We ran r²SCAN on Ba₂Cu₂Zn₃ in C2/m, No. 12 and found that its real part of the dielectric function at 633 nm is -7.5 and its ε_2 at 633 nm is 14.
When CaHfO₃ in P4mm, No. 99 is calculated with r²SCAN, the electron effective mass m_n* (density of states) is 1.0 m0, the conduction band effective density of states N_c at 300 K is 2.6e+19 per cm³, the spacing of the two lowest CBs is 0.01 eV, the hole eff. mass is 1.7 m0, the valence band DOS mass is 5.0 m0 and the effective DOS N_v (T = 300 K) is 2.8e+20 per cm³.
We ran r²SCAN on TiPtP in P6̄2m, No. 189 and found that its interband ε_2 averaged over 800–2500 nm is 30.
When CaAu3Ga in Pa-3 is calculated with r²SCAN, the real part of the dielectric function at 633 nm is -13 and the ε_2 at 633 nm is 23.
We ran r²SCAN on TiAgZn in P4/nmm, No. 129 and found that its mean Bader charge on titanium atoms is 0.49 e, its mean Bader charge on silver atoms is -0.14 e and its mean Bader charge on zinc atoms is -0.35 e.
We ran r²SCAN on wurtzite-stannite Cu₂MnGeS₄ and found that its stiffness matrix element C11 is 121 GPa, its stiffness matrix element C12 is 58.3 GPa, its stiffness matrix element C13 is 50.2 GPa, its stiffness matrix element C22 is 114 GPa, its stiffness matrix element C23 is 50.0 GPa and its stiffness matrix element C33 is 144 GPa.
We ran r2SCAN shifted to the HSE06 gap on LiAsF₆·H₂O in Imma, No. 74 and found that its index of refraction along a at a wavelength of 589 nm is 1.40, its refractive index at 589 nm for light polarized along b is 1.42 and its refractive index for 589 nm light polarised parallel to the c-axis is 1.41.
We ran r²SCAN on ZrCuGeAs in P4/nmm, No. 129 and found that its reflectance trough wavelength is 450 nm and its reflectivity at the dip wavelength is 46 %.
When C₁₅H₁₁NO₄S in P1̄, No. 2 is calculated with r2SCAN+rVV10, the hole effective mass at 8° from [11̄1̄] is 4.8 m0 and the hole effective mass at 17° from the a* axis is 12 m0.
We ran r²SCAN on LiSrRhF₆ in P312, No. 149 and found that its electron effective mass m_n* (density of states) is 17 m0, its conduction band effective density of states N_c at 300 K is 1.7e+21 per cm³, its spacing of the two lowest CBs is 0.04 eV, its hole eff. mass is 39 m0, its valence band DOS mass is 35 m0 and its effective DOS N_v (T = 300 K) is 5.2e+21 per cm³.
When NbPd9Sb2 in P4/mmm is calculated with r²SCAN, the electron occupation of the 4d subshell per niobium atom is 3.9, the centroid of the occupied Nb 4d PDOS (E_F = 0) is -3.54 eV, the electron occupation of the 4d subshell per palladium atom is 9.3, the centroid of the occupied Pd 4d PDOS (E_F = 0) is -3.27 eV, the electron occupation of the 5s subshell per antimony atom is 1.6 and the centroid of the occupied Sb 5s PDOS (E_F = 0) is -10.13 eV.
When Mg₄Te₃S in Pmn2₁, No. 31 is calculated with r2SCAN+rVV10, the effective mass of holes in the a direction is 0.48 m0, the hole effective mass along c is 2.5 m0 and the hole effective mass along the b axis is 8.2 m0.
We ran r2SCAN+rVV10 on C18H18Br2N2O2 in P-1 and found that its average volume per atom is 10 Å^3/atom. When it is measured, the volume is 10.70 Å³/atom (296 K, diffraction).
When CaLaGa₂ in P4/mmm, No. 123 is calculated with r²SCAN, the unscreened free-electron (Drude) plasma energy is 4.48 eV, the unscreened plasma energy (minimum over polarisation directions) is 4.41 eV, the lowest plasmon energy ħω_pl is 11.27 eV, the localized surface plasmon resonance quality factor −ε_1/ε_2 at 633 nm is 0.27, the solar absorptance of an opaque sample is 38 % and the VLT (10 nm film) is 20 %.
We ran r2SCAN+rVV10 on C₈H₁₂ClN₃O₃S in P2₁, No. 4 and found that its electron occupation of the 2p subshell per nitrogen atom is 3.4, its VBM-referenced center of mass of the occupied N 2p partial DOS is -6.04 eV, its electron occupation of the 3p subshell per sulfur atom is 4.0, its VBM-referenced center of mass of the occupied S 3p partial DOS is -2.01 eV, its electron occupation of the 3p subshell per chlorine atom is 5.7 and its VBM-referenced center of mass of the occupied Cl 3p partial DOS is -1.26 eV.
When Sr₃Co₂IrO₉ in C2, No. 5 is calculated with r2SCAN+U shifted to the HSE06 gap, the zero-frequency electronic refractive index is 2.57, the optical permittivity ε_opt is 6.63, the optical constant n at 589 nm is 3.07, the Δn(λ → ∞) is 0.064, the birefringence at a wavelength of 589 nm is 0.225 and the optical absorption edge at 1 μm⁻¹ (direct transitions only) is 2.10 eV.